DFT results

formula  symmetry  system  functional  volume [Å³ per atom]  experiment
Nb2TiZr3N6  #6  -  DFT-PBE  11.3  -
Ca2Au2Pb  P4/mbm  -1% uniaxial strain along [110]  DFT-PBEsol  24.2  unstrained Ca2Au2Pb (P4/mbm): volume = 24.72 Å³/atom (293 K, diffraction)
FeAgLiO2  #15  -  PBE+U  15.5  -
huntite-type Fe3ErB4O12  #155  -  PBE+U  10.2  volume = 10.03 Å³/atom (296 K, diffraction)
MoLaRbO5  #129  at 3 GPa  PET-OMat-S (machine-learned potential)  17.0  -
BiSbSe3  #160  -  PET-OMat-S+D3(BJ) (machine-learned potential)  27.4  -
IrO2  P42/mnm  -1% biaxial strain in the (110) plane  PET-MAD-S 1.6 (machine-learned potential)  10.5  unstrained IrO2 (P42/mnm): volume = 10.68 Å³/atom (diffraction)
Ga2NP  P3m1  -  DFT-r2SCAN  15.6  -
SrPt2As2  P4/nmm  -  PET-OMat-S (machine-learned potential)  20.5  -
Ti5Hf3N8  #10  +3% biaxial strain in the (001) plane  PET-OMat-S (machine-learned potential)  10.9  -
δ-WN  #187  +1.5% biaxial strain in the (0001) plane  DFT-PBE  10.5  unstrained WN (P-6m2): volume = 10.23 Å³/atom (diffraction)
Si3C2Ge  #156  at 20 GPa  DFT-r2SCAN  11.6  -
RuCo2NiSi8  C2/m  -0.5% biaxial strain in the (010) plane  GFN1-xTB (tight binding)  14.5  -
Ni2CoFeB2  #42  -  DFT-PBEsol  8.5  -
Nb3TaC4  #47  -  DFT-PBEsol  11.0  -
1T-HfSe2  -  at 4 GPa  DFT (LDA)  21.6  -
Sc3In3B2N8  #156  -  DFT-PBE  13.2  -
pyrochlore La2Ti2O7  Fd-3m  +1% uniaxial strain along [110]  DFT-r2SCAN  12.9  unstrained La2Ti2O7 (P21): volume = 12.65 Å³/atom (diffraction)
Pb2TiNbO6  P4/mmm  -  DFT-PBE  13.1  -
Ruddlesden-Popper Ba2SnO4  I4/mmm  -3.6% biaxial strain in the (001) plane  vdW-DF-C09  15.8  unstrained Ba2SnO4 (I4/mmm): volume = 16.17 Å³/atom (diffraction)
SnZn2GeO6  #146  +3% biaxial strain in the (10-10) plane  SevenNet-0 (machine-learned potential)  11.2  -
PdCoOS  R3m  -  DFT-PBEsol  12.6  -
RbTe2Se6  R-3m  at 2 GPa  DFT-r2SCAN  32.8  -
InZnScO4  #160  +2% biaxial strain in the (0001) plane  DFT (LDA)  12.5  -
Ca7La  P-6m2  -  SevenNet-0 (machine-learned potential)  41.6  -
HfLi4CO6  #5  -  DFT-PBEsol  10.7  -
NbAg3Se4  #46  -  DFT-PBEsol  25.3  -
LiAsZr2O6  P4/mmm  -  DFT-PBE  13.8  -
CuPt-ordered Ga2PAs  -  -  DFT-PBEsol  21.8  -
Ga2B2N3As  #25  at 3 GPa  r2SCAN+rVV10  13.1  -
AgAu7  #47  -0.75% uniaxial strain along [001]  PBE+D3(BJ)+SOC  17.1  -
Al3GaAs4  P-43m  +4.5% biaxial strain in the (111) plane  SevenNet-l3i5 (machine-learned potential)  25.2  -